Calculated properties

## GaInPAs [Pm, No. 6], -3% biaxial strain in the (100) plane
r2SCAN results
calculated minimum direct band gap: 0.740 eV

## NbHf₂IrO₈ [Cmm2, No. 35], -1.2% uniaxial strain along [100]
PBE results
calculated minimum direct band gap: 0.600 eV

## Ga₂SeS [P3m1, No. 156], -4.5% biaxial strain in the (0001) plane, other dimensions held
HSE06@PBE results
calculated minimum direct band gap: 2.916 eV

## AlZnScO₄ [R3m, No. 160], -1% biaxial strain in the (0001) plane
PW91 results
volume per atom: 11 Å^3/atom

## BiNb [I4₁md, No. 109], -0.8% biaxial strain in the (001) plane
PBE results
calculated band-gap energy: 0.0 eV

## TiZrSrBaO₆ [Pmm2, No. 25], +4.5% biaxial strain in the (001) plane
PBEsol results
remark: doubtful
direction-averaged hole mass mh (harmonic mean): 1.612 m0

## tantalum [Im3̄m, No. 229], at 20 GPa
PBEsol results
calculated band-gap energy: 0.0 eV
lab value: Ta (Im-3m) at ambient pressure: band gap = 0 eV (a metal, no gap)

## CrLiS₂ [C2/m, No. 12], -0.8% biaxial strain in the (001) plane
PBEsol results
volume per atom: 15 Å^3/atom
lab value: unstrained CrLiS2 (P-3m1): volume = 15.57 Å³/atom (diffraction)

## HfZrN2 [P-6m2]
vdW-DF-cx results
calculated band-gap energy: 0.0 eV

## hcp titanium, +0.8% biaxial strain in the (0001) plane
PBE results
density of states within about 0.2 eV of the Fermi energy: 1.087 states/eV per atom
E(ε) − E(0): 0.421 meV/atom
average in-plane stress (σxx + σyy)/2 (tensile > 0): 1.576 GPa

## Sn3Hf3P5N3 [P-6], on the lattice of Sn3Ge3P5N3
RPBE results
calculated band-gap energy: 0.0 eV

## NiFeB₂ [Pmn2₁, No. 31], -1.5% uniaxial strain along [100]
PBE results
volume per atom: 8 Å^3/atom

## GeGa2Te4 [I-4m2]
PBEsol results
E_form: -0.1 eV atom⁻¹

## TaNbN2 [P3m1]
MACE-MPA-0 (machine-learned potential) results
C44: 42.02 GPa

## praseodymium(III) oxide [P3̄m1, No. 164], +1% uniaxial strain along [0001], other dimensions held
MS2 results
maximum local spin moment: 1.887 μ_B

## ZrTi2VSi4 [Pmm2]
revTPSS results
remark: doubtful: it includes the strain energy of another functional's geometry
E_form: -0.6 eV atom⁻¹